Calculated properties

compound  symmetry  system  observed  functional  remark  result
ordered HgSe0.5Te0.5  P3m1, no. 156  +2% [11-20] uniaxial strain  -  Stillinger-Weber (force field)  -  average volume per atom 31.0 Å^3/atom
α-cristobalite-like CO2  P41212  -  -  GGA-PBE  -  conduction-band effective mass 1.03 m_0
Sc5GaN6  C2/m, no. 12  -  -  HSE  -  theoretical Eg (direct) 1.497 eV
zirconia  C2/m, no. 12  -  -  GGA-PBEsol  -  avg. 1NN shell distance (Zr site) 2.086 angstrom
Mg3ZnO4  P4/mmm  -3.6% uniaxial strain along [001], other dimensions held  -  GLLB-SC  -  theoretical Eg (direct) 5.797 eV
β-sodium disulfide  -  biaxial ε∥ = +0.5%, (0001) plane  unstrained NaS (R-3m): volume 26.23 Å³/atom (diffraction)  PET-OMat-S (machine-learned potential)  -  average volume per atom 22.8 Å^3/atom
PdNiBi2  P-3m1, no. 164  -  -  WC  -  theoretical energy gap 0.00 eV
HfMoCN  P-6, no. 174  at 4 GPa  -  PW91  -  average volume per atom 11.9 Å^3/atom
wurtzite GaAs  P63mc  +1.2% uniaxial strain along [11-20]  -  GGA-PBEsol  -  strain-induced change in total energy 1.131 meV per atom; uniaxial tensile stress (negative in compression) 1.330 GPa
PrLiOS  P4/nmm  -  -  CHGNet 0.3.0 (machine-learned potential)  -  C44 16.90 GPa; Poisson's ratio from the Hill-averaged bulk and shear moduli 0.341; vL (polycrystal) 4.337 km/s; speed of sound (shear waves, polycrystal) 2.128 km/s; ΘD (elastic) 275.1 K
NbTe2  P63/mmc  -  -  PBE+D3(BJ)  -  formation enthalpy -0.43 eV per atom
TaMnRhAl  F-43m  on the lattice of TaMnCoAl  -  GGA-PBE  -  incompressibility 301 GPa
Hg2SSe  P-4m2  -  -  MACE-MPA-0 (machine-learned potential)  without LO-TO splitting  maximum zone-center phonon frequency (no LO-TO splitting) 202 cm-1
ordered Mg0.375Zn0.625O  Pm, no. 6  +1% [001] uniaxial strain  -  PET-OMAD-S+D3(BJ) (machine-learned potential)  -  average volume per atom 11.6 Å^3/atom
FeCoSi4  R-3m  +1.2% uniaxial strain along [1-100]  -  GGA-PBEsol  -  N(E) within ~0.2 eV of EF 0.587 states/eV per atom; strain-induced change in total energy 0.659 meV per atom; uniaxial tensile stress (negative in compression) 1.651 GPa
ordered Ge1.5Si1.5N4  Pm, no. 6  uniaxial strain ∥ [100]: +1.5%, transverse dimensions constant  -  GGA-PBEsol  -  uniaxial tensile stress (negative in compression) 5.089 GPa
WAs  I41md, no. 109  -  -  GGA-PBE  -  N(E) within ~0.2 eV of EF 0.625 states/eV per atom; mean Fermi velocity ⟨vF⟩ 4.117 10⁵ m/s
Mn6PbGeC2  P4/mmm  -  -  r²SCAN  doubtful: the average over energy may be far from the value at the Fermi level itself, and can even change the other way  N(E) within ~0.2 eV of EF 0.668 states/eV per atom; spin polarisation in the vicinity of the Fermi level -24.82 %
Ga2NAs  Cm, no. 8  -  -  GGA-PBEsol  -  average volume per atom 16.3 Å^3/atom
MnNi2Co  P3m1, no. 156  -  -  PET-OMat-S (machine-learned potential)  -  average volume per atom 10.8 Å^3/atom
Li2HfMoO4  P-6m2, no. 187  -  -  SevenNet-l3i5 (machine-learned potential)  -  modulus of rigidity (Hill average) 23.97 GPa; polycrystalline Young's modulus (Hill) 67.10 GPa; C11 169.4 GPa; C12 92.10 GPa; C13 88.45 GPa; C33 134.5 GPa
ZrHf2Nb2N5  Imm2, no. 44  -  -  DFT-LDA  -  N(E) within ~0.2 eV of EF 0.396 states/eV per atom
SnZnO2  Pm, no. 6  at 1 GPa  -  rev-vdW-DF2  -  longest O bond length in the first coordination shell 2.137 angstrom; relative change in volume ΔV/V0 -5.806 %
Cs2Zn3N2Se  P6/mmm, no. 191  -  -  MS2  -  theoretical energy gap 0.45 eV